Computed values

[DFT (PBE)] Ruddlesden–Popper Sr3Ti2O7 (I4/mmm), neutral O vacancy (site 3 of 3), 48-atom cell: average outward breathing displacement of the defect's nearest neighbours = 0.241 angstrom, maximum atomic displacement in the host lattice = 0.241 angstrom
[DFT (r2SCAN)] V2CN(110) surface (P4/mmm), 8.3 Å film: work function φ = 3.97 eV
[DFT (PBE)] TaVO5(010) surface (P21/m), 9.3 Å film: electron affinity (EA) = 5.21 eV
[DFT (r2SCAN)] NbW2MoSi8 (Cmmm), Ga-for-Si substitution (next to 3 Nb, 5 Si and 2 W), 12.5% Ga: electronic density of states near the Fermi level (within about 0.4 eV) = 0.288 states/eV per atom
[PET-OMAD-S (machine-learned potential)] Al8C3Si3 (P-1), neutral Si-site vacancy (7-fold site), 28-atom cell, from the pure elements: defect formation enthalpy ΔH_f = 0.39 eV
[DFT (LDA)] InGa2AlO6 (R3), Ge-for-Al substitution, 1 in 4: computed widest band gap in the vicinity of the Fermi level = 1.877 eV, computed highest occupied to lowest unoccupied eigenvalue gap = 0.000 eV
[DFT (r2SCAN)] ZrOsP (P31m), As-for-P substitution (next to 6 Os and 3 Zr), 1 in 9: substitutional energy = 0.95 eV
[DFT (LDA)] InGaAl2N4 (P-42m), neutral Al-on-In antisite, 32-atom cell, from the pure elements (remark: doubtful: it includes the strain energy of another functional's geometry): defect formation enthalpy ΔH_f = -3.05 eV
[DFT (PBEsol)] delta′-dititanium nitride(001) surface (I41/amd), 6.6 Å film: work function φ = 3.60 eV
[DFT (PBE)] PbSbAsO6 (P312): harmonic mean of the directional hole effective masses = 0.674 mₑ, arithmetic mean of the Voigt and Reuss shear moduli = 47.46 GPa, Hill-averaged Young's modulus = 123.4 GPa, highest zone-center phonon frequency of the computed cell = 653.5 1/cm, ΔE_mix vs. P-31m PbAs2O6 and P-31m PbSb2O6 = 12.95 meV atom⁻¹, Poisson's ratio from the Hill-averaged bulk and shear moduli = 0.300
[PBE+D3(BJ)] PdTa2N3Br3 (Cm): formation energy per atom = -0.52 eV per atom
[HSE06@PBE] CsKO(110) surface (F-43m), 4.7 Å film: E_vac − E_VBM = 3.39 eV
[DFT (PBE)] MnCoP(010) surface (Pnma), 3.4 Å film: electronic density of states near the Fermi level (within about 0.2 eV) = 0.843 states/eV per atom, spin polarization near E_F = -17.61 %, maximum atom-resolved spin moment = 2.927 μB
[LAK] In4GaP3As2(11-20) surface (R3m), 6.2 Å film (remark: doubtful: it includes the strain energy of another functional's geometry): E_surf = 0.67 J/m2
[AM05] TiTaSi4(110) surface (F222), 8.3 Å film (remark: doubtful: it includes the strain energy of another functional's geometry): E_surf = 2.83 J/m2
[DFT (PBE)] CsPbBr3 (cesium lead tribromide) (I4/mcm): formation energy per atom = -1.41 eV per atom
[DFT (PBEsol)] TaMoC2 (P-6m2), neutral C-site vacancy, 36-atom cell: electronic density of states near the Fermi level (within about 0.4 eV) = 0.451 states/eV per atom
[DFT (PBEsol)] TiCu, (001) film, about 12 Å thick: work function φ = 3.29 eV
[PET-OMat-S (machine-learned potential)] AgCrSSe (R3m), Sb substituting for Se, 1 in 7: substitutional energy = 1.45 eV
[PBE0] rutile magnesium fluoride(110) surface, 13.1 Å film: computed direct gap E_g,dir = 8.982 eV [experiment: bulk MgF2 (P42/mnm): band gap 12.4 eV (reflectance)]
[PET-OMAD-S+D3(BJ) (machine-learned potential)] Hf2Zr2Se3S5, isolated sheet: mixing energy relative to isostructural HfZrSe4 and HfZrS4 sheets = 0.232 meV atom⁻¹
[rev-vdW-DF2] GaBNSb (R3m), Si-for-B substitution, 1 in 7 (remark: doubtful): substitutional energy = 1.11 eV
[DFT (r2SCAN)] ordered Sn0.1Ge0.9 (R3m): electronic density of states near the Fermi level (within about 0.4 eV) = 0.036 states/eV per atom
[DFT (LDA)] Si5C2Ge3 (Imm2), (100) surface, 3.5 Å film: electron affinity (EA) = 4.47 eV
[DFT (r2SCAN)] ordered Zr0.5Ti0.5O2(010) surface (P21212), 5.1 Å film: electron affinity (EA) = 3.71 eV
[MACE-MPA-0 (machine-learned potential)] WTi3O8 (C222): average volume per atom = 12.3 Å³/atom
[DFT (PBE)] scheelite-type lutetium orthovanadate(001) surface, 8.2 Å film: electron affinity (EA) = 4.82 eV
[DFT (PBEsol)] YFeNi4 (P-6m2): computed energy band gap = 0.00 eV
[DFT (PBE)] HfSiC2 (P3m1) (remark: doubtful: the cell is unstable against strain in DFT): stiffness matrix element C11 = 290.6 GPa, stiffness matrix element C12 = 92.89 GPa, stiffness matrix element C13 = 95.50 GPa, stiffness matrix element C33 = 373.9 GPa, stiffness matrix element C44 = -21.19 GPa
[DFT (PBEsol)] SiC (silicon carbide) (P3m1), P-for-Si substitution (site 2 of 5), 1 in 20: a-axis length = 3.078 angstrom, c = 12.56 angstrom, average distance from the dopant site to its 4 nearest neighbors = 1.835 angstrom, ΔV_atom/V_atom = -0.486 %
[rSCAN] LiZn (Fd-3m), (001) surface, 5.9 Å film: electronic density of states near the Fermi level (within about 0.2 eV) = 0.371 states/eV per atom
[HSE06@PBE] Nb2O5 (niobium(V) oxide) (Pmmn), (010) surface plane, 19.3 Å film: E_vac − E_VBM = 7.00 eV [experiment: Nb2O5 (phase not stated): ionisation energy 7.79 eV]